Simulation summary

Q: What does DFT-r2SCAN give for CaGa2Sb2O7 in #155?
A: The formation energy is -1.99 eV/atom.

Task: estimate the DFT-r2SCAN result for MgZr3Co8 in #160.
Answer: magnetic moment 0.74 Bohr magnetons per atom

Q: What does DFT-r2SCAN give for Al at infinite dilution in AlHf15N8 in #44?
A: The dopant solution energy is 2.23 eV, the dissolution energy per dopant atom at saturation is 3.28 eV, the impurity relaxation volume Ω_rel is -4.5 Å³ and the binding energy of the impurity-vacancy pair is 1.06 eV.

Q: What does DFT-r2SCAN give for TiGaAl2 in #139?
A: The magnetic moment is 0.00 Bohr magnetons per atom.

Q: What does HSE06 with spin-orbit coupling give for Ca2Ge3O8 in #12?
A: The calculated bandgap is 5.06 eV.

Q: What does DFT-r2SCAN give for a (010)-oriented surface of VAs in #63?
A: The surface energy σ is 1.33 J/m².

Task: estimate the r2SCAN, at 300 K with vibrations result for Sc4Ga3Si in #25.
Answer: r2SCAN volume at 300 K including vibrational effects 19.67 Å^3/atom

Q: What does HSE06+D3 give for SnSb2Te4 in #166?
A: The formation energy is -0.18 eV/atom.
When SnSb2Te4 (R-3m) is measured, the formation enthalpy is -143.6 kJ/mol (powder, 298 K, EMF of concentration cells).

Task: estimate the r2SCAN+rVV10, against HSE06's band edges result for an iron-on-antimony substitution (FeSb) in BiSb7Te12 in #12.
Answer: E_A − E_V 0.02 eV and energy separation between the deepest defect level and the nearest band edge 0.02 eV

Task: estimate the DFT-r2SCAN result for β′-MoO3 in #14.
Answer: shear modulus G 42 GPa and Young's modulus of elasticity 89 GPa

Q: What does PET-MAD, on structures that it relaxed and DFT didn't give for a (110)-oriented surface of FeCo3Al2 in #123 (remark: on (110), with the saddle 0.32 eV below the gas)?
A: The energy barrier for dissociating gaseous N2 on the surface from a machine learning force field (MLFF), with structures optimised by the same model is 0.00 eV.

Task: estimate the r2SCAN+rVV10 result for YAlC in #63.
Answer: magnetic moment 0.00 Bohr magnetons per atom

Q: What does DFT-r2SCAN give for BePbP2 in #122?
A: The D_calc is 5.52 g/cc, the energy relative to the most stable decomposition products is 201 meV/atom and the energy of cohesion is 3.45 eV/atom.

Q: What does DFT-r2SCAN give for Li2CuO2 in #12?
A: The shear modulus G is 54 GPa and the Young's modulus of elasticity is 137 GPa.

Q: What does BEEF-vdW give for BaGdO2 in #166?
A: The formation energy is -2.78 eV/atom.

Task: estimate the r2SCAN+rVV10, without spin-orbit coupling, averaged at 300 K, over all directions result for Aurivillius-phase CaBi2Ta2O9 in #36.
Answer: direction-averaged hole mass 4.10 m_e

Task: estimate the DFT-HSE06 result for Sr2NiTeO6 in #2.
Answer: cell volume per atom 12.4 Å^3/atom
In the lab, Sr2NiTeO6 (C2/m) shows a volume of 12.34 Å³/atom (diffraction).

Q: What does an optimally tuned hybrid (PBE-based) give for BeAl2SiN4 in #121?
A: The calculated E_g^dir − E_g (optimally tuned hybrid) is 0.00 eV, the tuned short-range exact-exchange mixing parameter is 29.7 % and the mean-square spread of the Wannier orbital chosen for optimal tuning is 1.22 Å².

Q: What does r2SCAN+rVV10, against HSE06's band edges give for interstitial Si in monoclinic GeP in C2/m?
A: The donor level below the CBM is 1.06 eV and the energy separation between the deepest defect level and the nearest band edge is 0.05 eV.

Task: estimate the DFT-r2SCAN result for W2Ni3Si in #194.
Answer: formation energy -0.30 eV/atom

Task: estimate the DFT-r2SCAN result for Sc2Mg2Zr in #139.
Answer: elongation of the Wulff shape 1, particle flatness (Wulff model) 1.4, relative area of the most exposed facet family in the Wulff construction 32.5 %, weighted surface energy γ̄ (Wulff shape) 1.10 J/m², E_form (5 nm NP) 0.169 eV/atom and Wulff crystal sphericity 0.91

Task: estimate the DFT-r2SCAN result for Co5Ga3 in Cmmm.
Answer: average formation energy E_f for a vacancy set 0.59 eV

Q: What does DFT-r2SCAN give for Gd8Ga7AlO24 in #2?
A: The D_calc is 8.05 g/cc, the energy relative to the most stable decomposition products is 24 meV/atom and the energy of cohesion is 6.11 eV/atom.

Q: What does DFT-r2SCAN give for Y7MoNi8Bi8 in #216?
A: The cell volume per atom is 22.0 Å^3/atom.